First-principles data

lanthanum orthophosphate (LaPO4) (space group P2_1/c)
functional: rev-vdW-DF2
K_0: 113 GPa
experiment: bulk modulus 117 GPa (polycrystal)

RhGa3 (space group P4_2/mnm)
functional: r2SCANh
enthalpy of formation: -0.51 eV/atom
experiment: formation enthalpy -179.6 kJ/mol (powder, high-temperature direct synthesis calorimetry)

Ni2Si (space group Pnma)
functional: PBEsol
volume per atom: 10.6 Å³ per atom
experiment: volume 10.92 Å³/atom (diffraction)

lithiophilite (LMP)
functional: HSE06
remark: in its own antiferromagnetic order
magnetic moment: 0.00 μB per atom

EuRu4Sb12 (space group Im-3)
functional: HSEsol
unit cell dimension a: 9.211 Å
experiment: a = 9.282 Å (filled skutterudite)

KI (space group Fm-3m)
functional: vdW-DF2
shear modulus (isotropic average): 6.71 GPa
E (polycrystalline average): 17.1 GPa
Poisson coefficient ν in the isotropic approximation: 0.278
elastic stiffness c11: 31.5 GPa
elastic stiffness c12: 3.6 GPa
elastic stiffness c13: 3.6 GPa
experiment: shear modulus 5.97 GPa (rock salt, single crystal, 295 K, Hill average of single-crystal constants, ultrasonic pulse), Young's modulus 15.34 GPa (NaCl structure, polycrystal, 298 K, Voigt-Reuss-Hill average of single-crystal constants, from single-crystal elastic constants), Poisson's ratio 0.29 (polycrystal, 298 K), C11 27 GPa (single crystal, 298 K), C12 4.4 GPa (single crystal, 298 K)

scheelite-type calcium molybdate (space group I4_1/a)
functional: rVV10
volume per atom: 13.2 Å³ per atom
experiment: volume 12.98 Å³/atom (diffraction)

YbP (space group Fm-3m)
functional: r2SCAN+rVV10
unit cell dimension a: 5.581 Å
experiment: a = 5.554 Å (NaCl type)

pyrochlore lanthanum hafnium oxide
functional: r2SCAN+rVV10
frequency of the highest optical mode at Γ with LO–TO splitting: 762 cm^-1

CsCuS6 (space group P-1)
functional: r2SCANh
theoretical minimum direct band gap: 2.02 eV
experiment: band gap 2.2 eV

Li2In2SiS6 (space group Cc), structure from r2SCAN relaxation
functional: QSGW
theoretical minimum direct band gap: 4.48 eV
experiment: band gap 3.61 eV

OsO4 (space group C2/c)
functional: rev-vdW-DF2
volume per atom: 16.2 Å³ per atom
experiment: OsO4 (C2): volume 16.43 Å³/atom (diffraction)